Calculated properties

SevenNet-0 (machine-learned potential) predicts that LaZnAl (Imm2) (-2% biaxial strain in the (001) plane) has a mean atomic volume of 23 A^3/atom.
PET-MAD-S 1.6 (machine-learned potential) gives NbVO5 (Pmn2_1, orthorhombic) ((001) in-plane biaxial strain of +0.8%) a mean atomic volume of 13 A^3/atom.
rVV10 predicts that Ba2BiSbO6 (C2/m) (+2% uniaxial strain along [100]) has a mean atomic volume of 16 A^3/atom. Experiment gives unstrained Ba2BiSbO6 (C2/m) a volume of 15.54 Å³/atom (diffraction).
PET-MAD-S 1.6 (machine-learned potential) gives C15 TiCo2 (Fd-3m, cubic) ((110) in-plane biaxial strain of +2%) a mean atomic volume of 12 A^3/atom. When unstrained TiCo2 (Fd-3m) is measured, the volume is 12.55 Å³/atom (diffraction).
optB88-vdW predicts that ordered In0.75Al0.25P0.75Sb0.25 (Pmm2, orthorhombic) ((100) in-plane biaxial strain of +3%) has a mean atomic volume of 29 A^3/atom.
SevenNet-0+D3(BJ) (machine-learned potential) gives TeP2O6F2 (P-3, trigonal) a mean atomic volume of 15 A^3/atom.
MS1 gives BaLaCuO4 (I4mm, tetragonal) a mean atomic volume of 14 A^3/atom.
vdW-DF2 predicts that ordered MgS0.6Se0.4 (Cm, monoclinic) has a mean atomic volume of 25 A^3/atom.
PBEsol predicts that ordered Cd2PbS0.5Se2.5 (P3m1, trigonal) has a mean atomic volume of 30 A^3/atom.
MACE-MPA-0 (machine-learned potential) gives Rb6Cl2IBr3 (C2, monoclinic) a mean atomic volume of 42 A^3/atom.
PBEsol gives InGa5P3Sb3 (P3m1, trigonal) (pressure: 1 GPa) a mean atomic volume of 25 A^3/atom.
PBEsol predicts that Cu2Sb-type MnAlGe (P4/nmm, tetragonal) ((110) in-plane biaxial strain of -2%) has a mean atomic volume of 14 A^3/atom. In experiments on unstrained MnAlGe (P4/nmm), the volume is 15.15 Å³/atom (diffraction).
PET-MAD-S 1.6 (machine-learned potential) predicts that Ga5N4As (R3m, rhombohedral) has a mean atomic volume of 13 A^3/atom.
r2SCAN gives Cd2HgS2Te (P3m1, trigonal) a mean atomic volume of 29 A^3/atom.
r2SCAN+D3(BJ) predicts that N (C222_1, orthorhombic) (pressure: 1 GPa) (remark: doubtful: two programs disagree under rVV10) has a mean atomic volume of 18 A^3/atom.
MACE-MPA-0 (machine-learned potential) predicts that ordered Zr0.5Ti0.5Al3 (P4/mmm, tetragonal) has a mean atomic volume of 16 A^3/atom.
LDA gives ordered In0.25Ga0.75As0.25Sb0.75 (P3m1, trigonal) a mean atomic volume of 28 A^3/atom.
SevenNet-l3i5+D3(BJ) (machine-learned potential) gives Ba2CuNiO4 (C2/m) (-2% biaxial strain in the (001) plane) a mean atomic volume of 15 A^3/atom.
LDA predicts that TiMoGe2Si2 (Amm2, orthorhombic) (+1% [001] uniaxial strain) has a mean atomic volume of 14 A^3/atom.
PET-OMat-S (machine-learned potential) gives ScAuGe (F-43m, cubic) a mean atomic volume of 21 A^3/atom. Experiment gives ScAuGe (P63mc) a volume of 18.34 Å³/atom (diffraction).
r2SCAN predicts that LiCuSc2Se4 (I-42m, tetragonal) has a mean atomic volume of 25 A^3/atom.
r2SCAN+rVV10 gives Na2NiSnTe4 (I-4, tetragonal) a mean atomic volume of 30 A^3/atom.
HSE06+D3(BJ) gives GeSbSe3 (R-3, rhombohedral) (-0.5% [1-100] uniaxial strain) a mean atomic volume of 25 A^3/atom.
PBEsol predicts that Y2O2Te (I4/mmm, tetragonal) (pressure: 5 GPa) has a mean atomic volume of 18 A^3/atom.